Calculated properties

MnRuNiAl (space group F-43m)
functional: SevenNet-0 (machine-learned potential)
average volume per atom: 13 Å3/atom

CdZn₃Te₄ (space group R3m), +3% uniaxial strain parallel to [11-20]
functional: r2SCAN
average volume per atom: 31 Å3/atom

KAlSe₂ (space group C2)
functional: r2SCAN
average volume per atom: 34 Å3/atom

Sc2SbBi (space group P63/mmc), at 1 GPa
functional: r2SCAN
average volume per atom: 26 Å3/atom

SrAuF₅ (space group P-1)
functional: SevenNet-0 (machine-learned potential)
average volume per atom: 19 Å3/atom

rhombohedral barium metatitanate, -1.6% uniaxial strain parallel to [1-100]
functional: r2SCAN
average volume per atom: 13 Å3/atom
experimental value: unstrained BaTiO3 (R3m): volume = 12.85 Å³/atom (diffraction)

Ce3AlN (space group Pm-3m)
functional: HSE06
remark: doubtful
average volume per atom: 25 Å3/atom

MgAgSe₂O₆ (space group C2/m), +1.2% uniaxial strain parallel to [100]
functional: PBEsol
average volume per atom: 15 Å3/atom

Rb₂ZrClI₅ (space group I4mm)
functional: PET-MAD-S 1.6 (machine-learned potential)
average volume per atom: 42 Å3/atom

W₂Ti₃C₅ (space group P-6m2)
functional: r2SCAN
average volume per atom: 11 Å3/atom

Zr₄CN₃ (space group P-3m1)
functional: r2SCAN
average volume per atom: 12 Å3/atom

Fe₂Pd (space group Cmmm)
functional: PBEsol
average volume per atom: 13 Å3/atom

W₄S₂TeSe₅ (space group Cm)
functional: optB88-vdW
average volume per atom: 21 Å3/atom

ilmenite-type zinc metagermanate
functional: MACE-MPA-0 (machine-learned potential)
average volume per atom: 10 Å3/atom

Ca2Zn3CdSe2Te4 (space group C2)
functional: PBEsol
average volume per atom: 31 Å3/atom

InAl₃N₄ (space group R3m)
functional: r2SCAN
average volume per atom: 12 Å3/atom

MgHgS₂ (space group R-3m)
functional: PBEsol
average volume per atom: 24 Å3/atom

hexagonal InGaO3 (space group P63/mmc)
functional: LDA
average volume per atom: 11 Å3/atom
experimental value: volume = 11.42 Å³/atom (diffraction)

MgAl2SnO6 (space group R3)
functional: PBEsol
average volume per atom: 10 Å3/atom

Sc₂PBi (space group P6₃/mmc), biaxially strained by +1.5% in the (11-20) plane
functional: LDA
remark: doubtful: it relaxed to a cell whose proportions differ from the given one's by over 8%
average volume per atom: 21 Å3/atom

B4PAsSb2 (space group Pmm2), at 6 GPa
functional: r2SCAN
average volume per atom: 15 Å3/atom

Sr3Ca3GeO8 (space group C2/m), -3% biaxial strain in the (001) plane
functional: rigid-ion Morse (force field)
average volume per atom: 15 Å3/atom

Be₃CdTe₄ (space group Cm)
functional: r2SCAN
average volume per atom: 26 Å3/atom

Ti₄AlN₂S (space group P-6m2)
functional: r²SCAN-L
average volume per atom: 13 Å3/atom

Au₃AgCu₂ (space group P4/mmm)
functional: PBEsol
average volume per atom: 15 Å3/atom

Ba2MgS3 (space group P-3m1)
functional: PBEsol
average volume per atom: 26 Å3/atom

L12 Pt₃Ag, +2% uniaxial strain parallel to [110]
functional: PBEsol
average volume per atom: 15 Å3/atom
experimental value: unstrained Pt3Ag (Pm-3m): volume = 14.83 Å³/atom (diffraction)

CdHgSTe (space group Pmm2), biaxially strained by -0.8% in the (001) plane
functional: r2SCAN
average volume per atom: 30 Å3/atom

In4As3Bi (space group P-43m)
functional: GAM
average volume per atom: 34 Å3/atom

Al₂AuCu₉ (space group P-3m1)
functional: PBEsol
average volume per atom: 12 Å3/atom

SnGe₄ (space group R3m), under 6 GPa
functional: PBEsol
average volume per atom: 23 Å3/atom

Cs₂SrSe₂O₈ (space group R-3m)
functional: r2SCAN
average volume per atom: 18 Å3/atom